K3CuH4 (Pmmn)
functional: r2SCAN shifted to the HSE06 gap
real part of the refractive index for E ∥ a at 589 nm: 1.92
b-axis refractive index at 589 nm: 1.87
c-axis refractive index at 589 nm: 1.92

Mo2FePbO8 (C2/m)
functional: r2SCAN+U
Fe-site μ_spin magnitude (incl. SOC): 3.48 μ_B
net spin magnetic moment including spin–orbit interaction: 4.00 μB per formula unit

Er4O3Br4 (Pmm2)
functional: r2SCAN+rVV10
effective electron mass in the a direction: 0.75 m_e
electron effective mass along b: 0.84 m_e
electron mass parallel to the c-axis: 0.93 m_e

Sb2CNH3F14 (P21/m)
functional: r2SCAN+rVV10
calculated smallest direct band-gap energy Eg,dir: 5.73 eV
calculated Eg (with SOC): 5.69 eV

CaSbF5 (Cc)
functional: r2SCAN + spin-orbit coupling
r2SCAN gap with SOC: 5.13 eV

Sr2Ca7Mg2 (C2/m)
functional: DFT (r2SCAN)
average Bader volume of Sr: 29.1 Å³
average Bader volume of Ca: 35.9 Å³
average Bader volume of Mg: 73.6 Å³

Zn3Mo4Nb2C3 (C2/c)
functional: DFT (r2SCAN)
⟨q_Bader⟩(Nb): 1.34 e
⟨q_Bader⟩(Mo): 0.73 e
⟨q_Bader⟩(Zn): -0.28 e
⟨q_Bader⟩(C): -1.58 e

SnAgPd2 (Fm-3m)
functional: DFT (r2SCAN)
unscreened Drude plasma energy: 7.66 eV
negative of the ratio of the real to the imaginary part of the permittivity at 633 nm: 1.0
fraction of incident sunlight absorbed by an opaque specimen: 28 %
daylight transmittance of a 10 nm film: 53 %
mean imaginary part of the interband dielectric function from 800 to 2500 nm: 5.1

VSn3Sr4O12 (Fmmm)
functional: r2SCAN+U shifted to the HSE06 gap
photon energy at which the direct absorption coefficient reaches 10 μm⁻¹: 4.82 eV
absorption coefficient at 589 nm from direct transitions: 0.00 per μm
ideal solar cell efficiency for a 0.5 μm thick absorber with direct absorption only: 0.7 %

AcSF (P4/nmm)
functional: r2SCAN shifted to the HSE06 gap
refractive index in the long-wavelength limit: 2.16
ε∞: 4.66
refractive index at 589 nm: 2.23
zero-frequency electronic birefringence Δn(0): 0.093
birefringence at a wavelength of 589 nm: 0.111
Abbe value: 24

Ca3Ni7Pd2 (R-3m)
functional: DFT (r2SCAN)
formation energy from the elements: -0.20 eV per atom

SnSrLi2O4 (I-42m)
functional: DFT (r2SCAN)
electric field gradient Vzz at Li: 0.34 ×10²¹ V/m²
asymmetry parameter η of the Li EFG tensor: 0.00
magnitude of the Li quadrupole coupling constant: 0.332 MHz
maximum lithium nuclear quadrupole resonance (NQR) frequency: 0.166 MHz
electric field gradient Vzz at Sr: 1.18 ×10²¹ V/m²
asymmetry parameter η of the Sr EFG tensor: 0.00

PdCo3Sc4 (P4/mmm)
functional: DFT (r2SCAN)
electronic density of states at the Fermi level N(EF): 0.36 per eV per atom

10H-PbI2
functional: r2SCAN+rVV10
energy above the convex hull: 0.0 meV/atom
atomisation energy per atom: 2.74 eV per atom
crystal density: 6.02 g/cm³
ΔEf with SOC: -0.645 eV per atom
observed: PbI2 (P-3m1): cohesive energy = 140.5 kcal/mol, or 2.031 eV per atom (298 K), formation enthalpy = -175.5 kJ/mol (standard enthalpy quoted from a thermochemical table); PbI2 (hexagonal, P-3m1): density = 6160 kg/m³ (298 K)

Co3Ge7 (Im-3m)
functional: DFT (r2SCAN)
bulk elastic modulus: 139 GPa

In3NiSc8 (P63mc)
functional: DFT (r2SCAN)
Sc 3d projected DOS at the Fermi level (states/eV per Sc atom): 0.62
Ni 3d projected DOS at the Fermi level (states/eV per Ni atom): 0.27
In 5s projected DOS at the Fermi level (states/eV per In atom): 0.006
In 5p projected DOS at the Fermi level (states/eV per In atom): 0.15